We ran r2SCAN+rVV10 on 2H-MoTe2 (space group P63/mmc) (+3.6% shear strain between [11-20] and [0001]) and found that its average nearest-neighbour interatomic distance is 2.717 Å, its shortest Mo nearest-neighbour distance is 2.717 Å and its maximum first-shell Mo–neighbour separation r_max is 2.723 Å.

When antifluorite magnesium silicide (biaxial ε_∥ = +1%, (111) plane) is calculated with SevenNet-0 (machine-learned potential), the average volume per atom is 21.7 Å^3/atom. In experiments on unstrained Mg2Si (Fm-3m), the volume is 21.34 Å³/atom (diffraction).

We ran r2SCAN on In2TlAl2Sb5 (space group Imm2) (at 1.5 GPa) and found that its average volume per atom is 32.1 Å^3/atom.

When SnPbSi₂Se₆ (space group No. 149) is calculated with HISS, the calculated band-gap energy is 0.74 eV.

We ran revTPSS on AgSbS (space group C2/m) and found that its average volume per atom is 23.0 Å^3/atom.

We ran GFN1-xTB (tight binding) on B₅N₂As₂Sb (space group No. 160) and found that its lowest q = 0 optical phonon frequency ν_opt (minus sign if imaginary) is 68.27 cm⁻¹.

When B2 CoGa is calculated with WC, the average DOS within approximately ±0.2 eV of the Fermi level is 0.712 states/eV per atom and the mean Fermi speed is 2.643 10⁵ m/s.

When CuSnBi (space group No. 216) is calculated with r2SCAN, the lowest q = 0 optical phonon frequency ν_opt (minus sign if imaginary) is 73.70 cm⁻¹.

We ran SevenNet-0 (machine-learned potential) on Mn3HgS2Se2 (space group R3m) (remark: not the ground state; without LO-TO splitting) and found that its highest-frequency Γ mode without LO–TO splitting is 275 cm⁻¹.

We ran r2SCANh on gadolinium tantalate (space group No. 13) and found that its magnetic moment per atom is 1.17 μB/atom. Measurements on GdTaO4 (C2/c) find a saturation moment per atom of 1.147 μB (powder, saturating magnetisation at 2 K and 9 T).

We ran PBEsol on BaCaSiBi (space group No. 47) and found that its S-wave velocity of the polycrystalline material is 1.942 km s⁻¹ and its θ_D from elastic constants is 207.7 K.

When zinc germanium arsenide (space group No. 122) (same cell size and shape as ZnGeP₂) is calculated with HSE06, the calculated band-gap energy is 1.47 eV. In experiments on unstrained ZnGeAs2 (chalcopyrite, I-42d), the band gap is 1.15 eV (at Γ).

We ran r2SCANh on ScCd₃AlO₆ (space group No. 160) (at 12 GPa) and found that its average volume per atom is 12.3 Å^3/atom.

We ran PBEsol on Sr₂TaNbO₇ (space group No. 8) (biaxial ε_∥ = -1.5%, (001) plane) (remark: without LO-TO splitting) and found that its highest-frequency Γ mode without LO–TO splitting is 871 cm⁻¹.

When B2 ruthenium aluminide (space group No. 221) (biaxial ε_∥ = +1.5%, (110) plane) is calculated with PET-MAD-S 1.6 (machine-learned potential), the E_strained − E_unstrained is 6.861 meV/atom and the average in-plane stress (σ_xx + σ_yy)/2 (tensile > 0) is 5.342 GPa.

We ran LDA on KMgSb (space group No. 129) and found that its ΔH_f is -0.64 eV atom⁻¹.

When La3Y3Zn3Mg2Al (space group Imm2) is calculated with HSE06, the ΔH_f is -0.29 eV atom⁻¹.

When Mn₂FeIn (space group No. 216) is calculated with HSE12 (remark: not the ground state; doubtful), the lowest q = 0 optical phonon frequency ν_opt (minus sign if imaginary) is 135.0 cm⁻¹.

We ran rVV10 on CaClI (space group C2/m) (at 1 GPa) (remark: without LO-TO splitting) and found that its highest-frequency Γ mode without LO–TO splitting is 245 cm⁻¹.

We ran GFN1-xTB (tight binding) on chalcopyrite GaAlP₂ (biaxial ε_∥ = +1.5%, (001) plane) and found that its E_strained − E_unstrained is 3.084 meV/atom and its average in-plane stress (σ_xx + σ_yy)/2 (tensile > 0) is 1.479 GPa.

We ran EAM (force field) on Ag₂AuCu (space group No. 123) (remark: without LO-TO splitting) and found that its highest-frequency Γ mode without LO–TO splitting is 192 cm⁻¹.

When TiSi₃C₄ (space group No. 156) is calculated with RPA@r2SCAN, the ΔH_f is -0.21 eV atom⁻¹.

We ran DSH on CaMgS₂ (space group No. 166) and found that its calculated direct gap E_g,dir is 5.164 eV.

We ran LDA on RhCuGa₂ (space group No. 119) and found that its average volume per atom is 13.0 Å^3/atom.